Simulation summary

PBE+D3(BJ) run on ordered TiNCl0.5Br0.5 [Pmm2] finished: theoretical band gap = 0.58 eV
HSE03 run on CaMnTe2 [C2/m] finished: theoretical band gap = 1.88 eV
HSE06@PBE run on Sn2SSe3 [P3m1] finished: theoretical band gap = 1.25 eV
PBE run on aluminum cadmium sulfide (Al2CdS4) [Fd-3m], under an applied pressure of 1.5 GPa finished: theoretical band gap = 2.60 eV [experiment: Al2CdS4 (I-4) at ambient pressure: band gap 3.82 eV (single crystal, 295 K, transmittance and reflectance)]